Ca4BiTe2I [Cmmm]
functional: r2SCAN+rVV10
density: 4.68 g/cm^3
formation energy with respect to competing phases: 21 meV atom⁻¹
E_coh per atom: 3.87 eV per atom

SrAg2As2 [I4/mmm]
functional: DFT-r2SCAN
volume: 22 Å³ per atom

Mg2OF2 [P-3m1]
functional: DFT-r2SCAN
volume: 11 Å³ per atom

Ti2CBr2 [P-3m1]
functional: r2SCAN+rVV10
net spin moment: 0.0 μB per atom

RbCu2Si [R-3m]
functional: DFT-r2SCAN
net spin moment: 0.0 μB per atom

LiZnAl3As4 [P6_3mc]
functional: HSE06+D3
volume: 20 Å³ per atom

TiBe2B2 [P-3m1]
functional: DFT-r2SCAN
ρ_ph(300 K) along the best-conducting direction (r2SCAN): 9.94 μΩ cm
r2SCAN electrical resistivity anisotropy ratio (max/min): 1.11
electrical resistivity due to phonon scattering at 77 K, calculated with Ziman's formula and the r2SCAN functional: 0.39 μΩ cm
phonon-limited temperature coefficient of resistivity α (r2SCAN, 300 K): 0.52 % per K
τ_Drude (300 K, r2SCAN): 9.7 fs
r2SCAN plasma frequency: 7.02 eV

LiBaCoH6 [R3m]
functional: r2SCAN, of the electrons alone, at long wavelengths
index of refraction (n): 1.903
refractive index anisotropy (Δn): 0.051

LiGaO2 (lithium gallium oxide) [I-42d]
functional: DFT-r2SCAN
ε_inf: 3.13
frequency of the lowest Γ-point optical mode: 212 cm-1
ω_max(Γ) with LO–TO splitting: 770 cm-1
average frequency ω_avg of the polar lattice vibrations: 429 cm-1
experiment: LiGaO2 (Pna21): electronic permittivity 2.93 (along b, by spectroscopic ellipsometry)

Ru3RhB6 [P3m1]
functional: DFT-r2SCAN
density: 8.29 g/cm^3
formation energy with respect to competing phases: 51 meV atom⁻¹
E_coh per atom: 6.46 eV per atom
density of states at the Fermi level: 0.23 per eV per atom

CsLuInF7 [P4mm]
functional: DFT-r2SCAN
volume: 20 Å³ per atom

K2MnSbCl [P4/nmm]
functional: r2SCAN+rVV10
E_f: -1.2 eV per atom